Simulation summary

Compound & Space group & System & Method & Remark & Calculated band gap [eV] & expt. \\
\hline
triclinic C$_7$H$_7$Cl$_2$CuN$_7$ & P$\bar{1}$ & - & LDA & - & 0.30 & - \\
monoclinic Zr$_2$VCo$_2$Cu & P2$_1$/m & - & HSE06 & - & 0.00 & - \\
Sn2Se3 & R-3m & - & optB86b-vdW & - & 0.00 & - \\
TaPdCuIn & F-43m & - & HSE06 & - & 0.00 & - \\
tetragonal LaRuGe & P4/nmm & - & r2SCAN+rVV10 & - & 0.00 & - \\
monoclinic ordered In$_{0.8}$Al$_{0.2}$N & Cm & - & mBJ & - & 1.14 & - \\
cubic Be$_5$Fe & F$\bar{4}$3m & -3% [001] uniaxial strain & HSE06 & - & 0.00 & - \\
orthorhombic Pb$_2$CdSnTe$_4$ & Cccm & - & HSE06 & - & 0.00 & - \\
AuAlSnSe4 & I-4 & - & WC & - & 0.68 & - \\
cubic HfMnCoSn & F$\bar{4}$3m & in the TiMnCoSn lattice & r2SCAN & doubtful: the run may have ended in a false, metastable or unconverged electronic or spin state & 0.00 & - \\
monoclinic ordered Ga$_{0.625}$Al$_{0.375}$Sb$_{0.75}$As$_{0.25}$ & Cm & - & HSE06 & - & 1.17 & - \\
orthorhombic BaTl$_2$O$_4$ & Cmcm & +1.5% [001] uniaxial strain & HSE06 & - & 0.81 & - \\
trigonal LuZrSbO$_6$ & P312 & in the LaZrSbO$_6$ lattice & HSE06 & - & 4.45 & - \\
tetragonal Gd$_3$S$_2$F$_4$ & I4/mmm & +3% axial strain along [001] at fixed cross-section & HSEsol & - & 0.00 & - \\
monoclinic Zr$_2$SOH$_2$Br$_2$ & Pm & - & r2SCAN+D3(BJ) & - & 2.67 & - \\
tetragonal SrPbSn$_2$O$_6$ & I$\bar{4}$2m & under biaxial strain of -1.5% in the (100) plane & LDA & - & 1.51 & - \\
orthorhombic NiCu$_5$ & Cmmm & at p = 2.5 GPa & vdW-DF2 & - & 0.00 & - \\
orthorhombic Ti$_3$Pb & Cmcm & - & PBEsol & - & 0.00 & - \\
tetragonal ordered AlP$_{0.5}$Sb$_{0.5}$ & I$\bar{4}$2d & -0.8% [100] uniaxial strain & M06-2X & doubtful: the step to a band edge, which was taken from another method's bands, may not hold here & 3.72 & - \\
monoclinic C$_6$H$_6$INO & P2$_1$ & - & vdW-DF-cx & - & 3.33 & - \\
hexagonal LaSH & P$\bar{6}$m2 & - & GW (G0W0 from HSE06) & - & 3.31 & - \\
orthorhombic ZnSnAs$_2$ & Amm2 & - & r2SCAN0 & - & 0.79 & ZnSnAs2 (chalcopyrite, I-42d): band gap = 0.73 eV (at Γ) \\
Sn3Cd3Se2Te4 & Cm & on the lattice of Sn3Ge3Se2Te4 & HSE06 & - & 0.00 & - \\
rhombohedral KLuS$_2$ & R$\bar{3}$m & - & HSE06 & - & 3.34 & optical gap = 4.03 eV (at room temperature, by photoluminescence excitation, on Eu-doped single-crystalline platelets) \\
hexagonal ScHfN & P$\bar{6}$m2 & at p = 10 GPa & r2SCAN & - & 0.00 & - \\
orthorhombic Hf$_3$B$_4$ & Immm & at p = 15 GPa & HSE06 & - & 0.00 & - \\
Fe5Al3 & Im-3m & +2% biaxial strain in the (001) plane, other dimensions held & HSE06 & - & 0.00 & - \\
TcCuF6 & R-3 & -1.5% biaxial strain in the (0001) plane & AM05 & - & 0.00 & - \\
cubic PbO & Fm$\bar{3}$m & - & optPBE-vdW & - & 0.00 & PbO (α-PbO litharge, tetragonal, P4/nmm): band gap = 1.92 eV \\
orthorhombic C$_4$H$_{11}$NO$_2$S & Pmn2$_1$ & - & evGW@r2SCAN & - & 9.82 & - \\
tetragonal HfTaO$_4$ & P4/nmm & - & r2SCAN & - & 0.00 & - \\
Sr2CuZn2Sb3 & P63/mmc & at 1 GPa & HSE12 & - & 0.35 & - \\